Computed values

PBEsol run on TiMoTaC3 [C2/m] finished: formation energy = -0.57 eV/atom
PBEsol run on orthorhombic CdCsKPb [Ama2] finished: formation energy = -0.16 eV/atom
LAK run on hexagonal Mg₃Ni₄Sr₂Zn₃ [P6/mmm] (remark: doubtful: it includes the strain energy of another functional's geometry) finished: formation energy = -0.06 eV/atom
SCAN run on hexagonal Cl₂Sr [P6₃/mmc] finished: formation energy = -2.69 eV/atom [experiment: Cl2Sr (cubic, Fm-3m): formation enthalpy = -828.9 kJ/mol (298 K)]
PBEsol run on tetragonal Ga₆InP₇ [I4̄m2] finished: formation energy = -0.36 eV/atom
TM run on orthorhombic Fe₃Mn₄Pd [Fmmm] (remark: doubtful: it includes the strain energy of another functional's geometry) finished: formation energy = 0.18 eV/atom
WC run on monoclinic Ag₄AlGa₃S₈ [C2] (remark: doubtful: it includes the strain energy of another functional's geometry) finished: formation energy = -0.57 eV/atom
PET-OMat-S (machine-learned potential) run on orthorhombic Fe₂MnSi₃ [Cmmm] finished: formation energy = -0.31 eV/atom
PBEsol run on rhombohedral CdCsN₃O₆ [R3] finished: formation energy = -0.76 eV/atom
OFR2 run on VMoWReSe8 [Pmm2] (remark: doubtful: it includes the strain energy of another functional's geometry) finished: formation energy = -0.57 eV/atom
r²SCAN+D3(BJ)-ATM run on orthorhombic C₂H₆IBi [Pbca] finished: formation energy = -0.19 eV/atom
PBEsol run on InSb [C2/m] finished: formation energy = 0.07 eV/atom [experiment: InSb (F-43m): formation enthalpy = -30.5 kJ/mol]